Calculated properties

GGA-PBEsol gives NiCuZr4 [I422, tetragonal] a volume of 18.0 Å³/atom.
r2SCAN+rVV10 gives RhRu4Ti5 [P4/mmm, tetragonal] a volume of 14.3 Å³/atom.
GGA-PBEsol predicts that TiZr2Sc6Mg6 [Fmmm, orthorhombic] has a volume of 22.3 Å³/atom.
PET-OMAD-S (machine-learned potential) gives CuPtLa3 [C2/m, monoclinic] a volume of 26.9 Å³/atom.
MACE-MPA-0+D3(BJ) (machine-learned potential) gives ordered Cd0.8Hg0.2Se0.2Te0.8 [Imm2, orthorhombic] a volume of 33.9 Å³/atom.
r²SCAN predicts that SnCuRhMg [F-43m, cubic] has a volume of 15.7 Å³/atom.
GGA-PBEsol gives Ga2In2Ba [I4/mmm, tetragonal] a volume of 25.1 Å³/atom.
r²SCAN predicts that Sn2Ni3Sb [Cmcm, orthorhombic] has a volume of 17.0 Å³/atom.
GGA-PBEsol gives ordered PdSe1.25S0.75 [R3, rhombohedral] a volume of 18.4 Å³/atom.
MACE-MPA-0 (machine-learned potential) gives pyrite IrO2 a volume of 10.2 Å³/atom. When IrO2 (P42/mnm) is measured, the volume is 10.68 Å³/atom (diffraction).
MACE-MPA-0 (machine-learned potential) gives TlDy [Pm-3m, cubic] a volume of 27.6 Å³/atom. When it is measured, the volume is 26.22 Å³/atom (diffraction).
rVV10 predicts that Ti2NbTe2Se4 [C2/m, monoclinic] has a volume of 25.1 Å³/atom.
r2SCAN+D3(BJ)-ATM gives WTi2B2 [P4/mbm, tetragonal] a volume of 11.4 Å³/atom.
SevenNet-l3i5 (machine-learned potential) predicts that Ca2Sr2CdO5 [Cm, monoclinic] has a volume of 15.4 Å³/atom.
HSE gives PbSe [P63/mmc] a volume of 29.8 Å³/atom. In experiments on PbSe (Fm-3m), the volume is 28.45 Å³/atom (120 K, diffraction).
GGA-PBEsol gives Co2VZr3 [Fmm2, orthorhombic] a volume of 16.2 Å³/atom.